DFT results

Ga3TeSe2 [Cm] by PBE+D3(BJ) -> cell volume per atom 26 Å^3/atom
Co5Ni2SiGe3 [P-6m2, #187], at 9 GPa by PET-OMat-S (machine-learned potential) -> cell volume per atom 12 Å^3/atom
Y2InGaN4 [R3m, #160] by GGA-PBEsol -> lowest Γ-point phonon frequency excluding acoustic modes (imaginary reported as negative) 21.24 cm⁻¹
cubic perovskite SrCoO3 [Pm-3m] by GGA-PBEsol -> electronic density of states near the Fermi level (within about 0.2 eV) 0.666 states/eV per atom, spin polarization near E_F -75.35 %, highest spin magnetic moment among all atomic sites 1.836 Bohr magnetons [measured: ordered moment = 2.1 μB (cubic perovskite, polycrystal, for Co, electrochemical synthesis)]
MnFePdNi5 [P4/mmm, #123], +0.8% biaxial strain in the (100) plane by MACE-MPA-0 (machine-learned potential) -> strain energy 1.200 meV per atom, mean biaxial stress (tension positive) 1.972 GPa
TiTaNb2N4 [P4/mmm, #123], at 4.5 GPa by PW91 -> electronic density of states near the Fermi level (within about 0.2 eV) 0.443 states/eV per atom
IrPtSi2 [Pmn21, #31], +3% shear strain between [010] and [100] by SevenNet-l3i5 (machine-learned potential) -> strain energy 0.294 meV per atom, shear component of the stress tensor 0.433 GPa
Pd3Fe [C2/m], on the lattice of Ni3Fe by GGA-PBEsol -> net magnetization 0.8 μB/atom [measured: unstrained Pd3Fe (phase not stated): saturation moment per atom = 1.09 μB (atomically ordered, extrapolated to 0 K and infinite field, magnetic induction)]
InGaN2 [Cm, #8], +1.5% uniaxial strain along [100] by GGA-PBE -> longest In bond length in the first coordination shell 2.202 Å, average transverse strain -0.397 %
InGaAl2N4 [P-6m2, #187], at 6 GPa by r²SCAN -> cell volume per atom 11 Å^3/atom
zinc blende AlSb, +3% biaxial strain in the (111) plane, other dimensions held by GGA-PBEsol (remark: without LO-TO splitting) -> highest Γ-point phonon frequency 297 cm⁻¹ [measured: unstrained AlSb (F-43m): highest zone-centre phonon = 319 cm⁻¹ (infrared reststrahlen reflectivity)]
BaSrCd4Si4 [Cm, #8], +1% biaxial strain in the (001) plane by GGA-PBEsol (remark: doubtful) -> electronic density of states near the Fermi level (within about 0.2 eV) 0.323 states/eV per atom
CuGaS2 [P3m1, #156], -3% biaxial strain in the (0001) plane by GGA-PBEsol (remark: doubtful) -> electronic density of states near the Fermi level (within about 0.2 eV) 0.082 states/eV per atom, mean biaxial stress (tension positive) -4.952 GPa
SrZrO3 [P4mm, #99] by GGA-PBEsol (remark: without LO-TO splitting) -> highest Γ-point phonon frequency 563 cm⁻¹
MgBeSe2 [P63mc, #186] by GGA-PBE -> cell volume per atom 22 Å^3/atom
Ag2MnSnS4 [I-42m, #121] by LDA -> highest spin magnetic moment among all atomic sites 3.756 Bohr magnetons
Pb2OS [P-4m2] by LDA -> lowest Γ-point phonon frequency excluding acoustic modes (imaginary reported as negative) -124.1 cm⁻¹
TaNbS2Te2 [P3m1] by optB88-vdW -> enthalpy of formation -0.8 eV/atom
Nb4CN2 [I4/mmm, #139], +0.75% biaxial strain in the (001) plane by GGA-PBEsol -> electronic density of states near the Fermi level (within about 0.2 eV) 0.475 states/eV per atom
HfSTe, sheet, +1.2% biaxial strain in its plane by GGA-PBEsol -> lowest Γ-point phonon frequency excluding acoustic modes (imaginary reported as negative) 90.60 cm⁻¹
Ti2MnCo [P4/mmm, #123] by GGA-PBEsol -> electronic density of states near the Fermi level (within about 0.2 eV) 0.473 states/eV per atom, ⟨v_F⟩ 2.562 10⁵ m/s
SrAsNO2 [P4/mmm, #123] by r²SCAN -> electronic density of states near the Fermi level (within about 0.4 eV) 0.218 states/eV per atom
SnZn3Zr4O12 [Im-3] by PBEsol+U -> calculated E_g^dir 3.457 eV
Fe2Co3Ni3 [P4mm, #99] by MACE-MPA-0 (machine-learned potential) -> cell volume per atom 11 Å^3/atom
NiPt5GeSi5 [Pm, #6] by r²SCAN -> enthalpy of formation -0.5 eV/atom
GaSn [Imm2, #44] by GGA-PBE -> lattice constant a 5.499 Å, lattice parameter b 16.63 Å, c-axis lattice parameter 3.137 Å, volumetric mass density 6.547 g/cm3, average distance from each atom to its closest neighbor 2.845 Å, shortest Sn nearest-neighbor distance 2.902 Å
Li3As [P63/mmc, #194], on the lattice of Li3Sb by GGA-PBEsol -> calculated E_g^dir 1.044 eV
AlCd2 [I4/mmm, #139] by GGA-PBE -> electronic density of states near the Fermi level (within about 0.2 eV) 0.349 states/eV per atom, ⟨v_F⟩ 11.76 10⁵ m/s
Li2Co3NbO8 [R-3m, #166], -3% uniaxial strain along [1-100] by GGA-PBE -> lattice constant a 5.722 Å, c-axis lattice parameter 14.13 Å, volumetric mass density 5.017 g/cm3, average distance from each atom to its closest neighbor 1.916 Å, d_min(Co–first shell) 1.908 Å, longest Co bond length in the first coordination shell 1.956 Å
Sr2SnTiO6 [Fm-3m, #225] by GGA-PBEsol -> cell volume per atom 13 Å^3/atom
KSrTiBiO6 [F-43m] by GGA-PBE (remark: doubtful) -> calculated electronic band gap 0.6 eV
GeBi4Te7 [P-3m1, #164], +3% biaxial strain in the (0001) plane by r²SCAN -> hole effective mass m_h* harmonically averaged over directions 0.082 m_e